First-principles data

At the B3LYP level, ilmenite ferrous titanate shows an isotropic modulus of rigidity of 63.7 GPa, an E (polycrystalline average) of 169 GPa and a Poisson coefficient ν in the isotropic approximation of 0.328.
According to LDA, Reuss's bound, as under hydrostatic pressure, orthorhombic CuFe2S3 (remark: it relaxed far from the starting structure) has a bulk modulus B0 of 108 GPa. In experiments on it, the bulk modulus is 55.3 GPa (orthorhombic cubanite, single crystal, 300 K, single-crystal X-ray compression).
According to BLYP, orthorhombic BeSiN2 [Pna21] has a mean atomic volume of 9 Å³ per atom. Experimentally, it has a volume of 8.36 Å³/atom (diffraction).
At the HSE06 level, rock-salt europium(II) sulfide [No. 225] (remark: without LO-TO splitting) shows a highest phonon wavenumber at q = 0 (without LO–TO splitting) of 169 cm^-1. Experiment gives it a zone-centre TO phonon of 186.5 cm⁻¹ (cubic, 2 K, IR measurement).
At the vdW-DF2 level, spinel cadmium chromite [No. 227] shows a unit-cell edge length a of 8.829 Å. In the lab, CdCr2O4 (Fd-3m) shows a = 8.584 Å (spinel).
At the PET-OMat, harmonic, on a structure that the potential relaxed and DFT didn't level, rock-salt EuSe [Fm-3m] shows a zone-center TO phonon frequency of 129 cm^-1. Measurements on it find a zone-centre TO phonon of 134 cm⁻¹ (cubic, 2 K, IR measurement).
At the LC-ωPBE level, orthorhombic lanthanum gallate [No. 62] (on the r2SCAN structure) shows a computed Eg^dir of 10.97 eV. Measurements on LaGaO3 (Pnma) find a band gap of 4.4 eV.
According to r2SCANh, USi3 [Pm-3m] has a ΔHf of -0.4 eV atom⁻¹. When USi3 (Pm-3m) is measured, the formation enthalpy is -31.2 kcal/mol (298 K).